When WTeSe3I [P-1] is calculated with r²SCAN+rVV10, the mean atomic volume is 28.3 A^3/atom.

We ran r2SCAN meta-GGA on alpha-potassium fluotantalate and found that its mean atomic volume is 15.6 A^3/atom. As measured, it has a volume of 15.84 Å³/atom (diffraction).

We ran r2SCAN meta-GGA on Na2LaReN4 [Pmn21] and found that its mean atomic volume is 16.9 A^3/atom.

When MgAgIn2 [I4/mmm] is calculated with r2SCAN meta-GGA, the mean atomic volume is 21.6 A^3/atom.

We ran r2SCAN meta-GGA on V7Ni6 [R-3m] and found that its mean atomic volume is 12.1 A^3/atom.

We ran r2SCAN meta-GGA on La3RuPd2 [P4/mmm] and found that its mean atomic volume is 23.9 A^3/atom.

We ran r²SCAN+rVV10 on CsCaDyCl6 [P312] and found that its mean atomic volume is 35.1 A^3/atom.

We ran r²SCAN+rVV10 on C6H4N2O7U [P212121] and found that its mean atomic volume is 11.2 A^3/atom.

When NaSrGaP2 [C2/m] is calculated with r²SCAN+rVV10, the mean atomic volume is 24.4 A^3/atom.

We ran r2SCAN meta-GGA on Pt6In2H [Fm-3m] and found that its mean atomic volume is 14.7 A^3/atom.

When Mg2Pd6Pt [P42/mnm] is calculated with r2SCAN meta-GGA, the mean atomic volume is 15.2 A^3/atom.

When Y2RuSn [P4/mmm] is calculated with r2SCAN meta-GGA, the mean atomic volume is 23.4 A^3/atom.

We ran r2SCAN meta-GGA on Cu4ScS4 [I-42m] and found that its mean atomic volume is 17.9 A^3/atom.

We ran r2SCAN meta-GGA on Mg30ZnAlO32 [P4/mmm] and found that its mean atomic volume is 9.4 A^3/atom.

We ran r²SCAN+U+rVV10 on MnPuCl5 [C2/c] and found that its mean atomic volume is 30.2 A^3/atom.

We ran r²SCAN+U on TlFe(PO4)2 [C2/m] and found that its mean atomic volume is 12.0 A^3/atom.

We ran r2SCAN meta-GGA on LiCaSnN [I4mm] and found that its mean atomic volume is 17.4 A^3/atom.

When SbCl4F [I-4] is calculated with r²SCAN+rVV10, the mean atomic volume is 26.4 A^3/atom.

We ran r2SCAN meta-GGA on MgZr4Rh5 [P4/mmm] and found that its mean atomic volume is 17.2 A^3/atom.

When Sr8AgGa2 [Cm] is calculated with r2SCAN meta-GGA, the mean atomic volume is 42.5 A^3/atom.

When ZrTiN2 [P4/mmm] is calculated with r2SCAN meta-GGA, the mean atomic volume is 10.9 A^3/atom.

When CaTbMo2O8 [I-4] is calculated with r²SCAN+U, the mean atomic volume is 12.7 A^3/atom.

When KBiCdCl6 [P-31c] is calculated with r²SCAN+rVV10, the mean atomic volume is 30.2 A^3/atom.

We ran r2SCAN meta-GGA on Ru2AlGe [P4/mmm] and found that its mean atomic volume is 13.3 A^3/atom.